Simulation summary

formula	functional	average volume per atom [Å³ per atom]	measured
wurtzite ZnO	Tersoff (force field)	12	volume 11.80 Å³/atom (diffraction)